[PET-MAD-S 1.6+D3(BJ) (machine-learned potential)] NaYLuF7 in Amm2 (remark: without LO-TO splitting): highest Γ-point phonon frequency = 538 cm⁻¹
[HSE] Br5Fr2MoO in No. 107 (remark: without LO-TO splitting): highest Γ-point phonon frequency = 1022 cm⁻¹
[GFN1-xTB (tight binding)] PtS (platinum sulfide) in No. 84, -0.75% biaxial strain in the (001) plane (remark: without LO-TO splitting): highest Γ-point phonon frequency = 375 cm⁻¹
[HSE] Zr6MoSn intermetallic in No. 200 (remark: without LO-TO splitting): highest Γ-point phonon frequency = 199 cm⁻¹
[HSE06+D3] TiSe2Cl2 in P-1 (remark: without LO-TO splitting): highest Γ-point phonon frequency = 372 cm⁻¹
[PET-OMAD-S (machine-learned potential)] ordered Sc0.25In0.5Al0.25N in No. 166 (remark: without LO-TO splitting): highest Γ-point phonon frequency = 635 cm⁻¹
[PET-MAD-S 1.6 (machine-learned potential)] ordered Hf0.5Ti0.5PdCuAl in No. 115 (remark: without LO-TO splitting): highest Γ-point phonon frequency = 307 cm⁻¹
[rVV10] CdGe2As2 in R-3m (remark: without LO-TO splitting): highest Γ-point phonon frequency = 192 cm⁻¹
[optPBE-vdW] CrB-type YSi in Cmcm (remark: without LO-TO splitting): highest Γ-point phonon frequency = 320 cm⁻¹
[SevenNet-l3i5 (machine-learned potential)] ScIn3S6 (scandium indium sulfide) in No. 146 (remark: without LO-TO splitting): highest Γ-point phonon frequency = 315 cm⁻¹
[vdW-DF2] YAlCO in P63mc (remark: without LO-TO splitting): highest Γ-point phonon frequency = 749 cm⁻¹
[r²SCAN] ordered CuIn0.5Ga0.5O2 in No. 10 (remark: without LO-TO splitting): highest Γ-point phonon frequency = 696 cm⁻¹
[GGA-PBEsol] Pt3Ag intermetallic in No. 65 (remark: without LO-TO splitting): highest Γ-point phonon frequency = 216 cm⁻¹
[GGA-PBEsol] ordered Ga0.75Al0.25P0.5Sb0.5 in No. 160, +2.4% uniaxial strain along [11-20] (remark: without LO-TO splitting): highest Γ-point phonon frequency = 424 cm⁻¹
[HSE] BeCd2O3 (beryllium cadmium oxide) in No. 44, -2.4% biaxial strain in the (001) plane (remark: without LO-TO splitting): highest Γ-point phonon frequency = 776 cm⁻¹
[r²SCAN] wurtzite CdS in No. 186 (remark: without LO-TO splitting): highest Γ-point phonon frequency = 295 cm⁻¹; vs experiment: CdS (F-43m): highest zone-centre phonon = 246 cm⁻¹ (film, 4.1 nm, 100 K, in situ resonant Raman)
[vdW-DF3-opt1] CdSe in Fm-3m (remark: without LO-TO splitting): highest Γ-point phonon frequency = 98 cm⁻¹; vs experiment: CdSe (wurtzite, P63mc): zone-centre TO phonon = 165 cm⁻¹ (single crystal, 300 K, average of A1 and E1, unpolarised light, far-infrared reflectivity)
[PET-OMat-S (machine-learned potential)] Zr2InN in P63/mmc, +1.5% uniaxial strain along [0001], other dimensions held (remark: without LO-TO splitting): highest Γ-point phonon frequency = 496 cm⁻¹
[MACE-MPA-0 (machine-learned potential)] Hf4CuGa intermetallic in No. 97, on the lattice of Ta4CuGa (remark: without LO-TO splitting): highest Γ-point phonon frequency = 282 cm⁻¹
[GGA-PBEsol] LaAuMgSb2 (lanthanum gold magnesium antimonide) in No. 156 (remark: without LO-TO splitting): highest Γ-point phonon frequency = 253 cm⁻¹
[MACE-MPA-0 (machine-learned potential)] InKSTe in No. 9 (remark: without LO-TO splitting): highest Γ-point phonon frequency = 306 cm⁻¹
[GGA-PBEsol] Y3Au2CuAl3 intermetallic in No. 189 (remark: without LO-TO splitting): highest Γ-point phonon frequency = 260 cm⁻¹
[r²SCAN] Au2HgSiTe4 in No. 121 (remark: without LO-TO splitting): highest Γ-point phonon frequency = 326 cm⁻¹
[r²SCAN] Fe3Ni intermetallic in No. 194 (remark: not the ground state; without LO-TO splitting): highest Γ-point phonon frequency = 305 cm⁻¹
[PET-MAD-S 1.6+D3(BJ) (machine-learned potential)] CdZn3Hg2S5Se in Cm (remark: without LO-TO splitting): highest Γ-point phonon frequency = 324 cm⁻¹
[r²SCAN] GeO4Zr in No. 12 (remark: without LO-TO splitting): highest Γ-point phonon frequency = 923 cm⁻¹; vs experiment: GeO4Zr (I41/a): highest zone-centre phonon = 802 cm⁻¹ (powder, Raman spectroscopy)
[GFN1-xTB (tight binding)] ordered AlP0.5As0.5 in No. 156, on the lattice of Ga2PAs (remark: without LO-TO splitting): highest Γ-point phonon frequency = 379 cm⁻¹
[HSE] LaPt2Zn3 intermetallic in No. 191 (remark: without LO-TO splitting): highest Γ-point phonon frequency = 226 cm⁻¹
[PET-OMat-S (machine-learned potential)] Ta4W intermetallic in No. 166, on the lattice of V4W (remark: without LO-TO splitting): highest Γ-point phonon frequency = 248 cm⁻¹
[Tersoff (force field)] ordered Si0.5Ge0.5 in No. 44, -0.8% biaxial strain in the (001) plane (remark: without LO-TO splitting): highest Γ-point phonon frequency = 518 cm⁻¹; vs experiment: Si0.5Ge0.5 (diamond-type random alloy, Fd-3m): highest zone-centre phonon = 490 cm⁻¹ (film, 300 K, Raman scattering)
[MACE-MPA-0 (machine-learned potential)] CrB-type BTa, +3% shear strain between [100] and [010] (remark: without LO-TO splitting): highest Γ-point phonon frequency = 584 cm⁻¹
[MACE-MPA-0 (machine-learned potential)] Bi2S2Se in Immm (remark: without LO-TO splitting): highest Γ-point phonon frequency = 210 cm⁻¹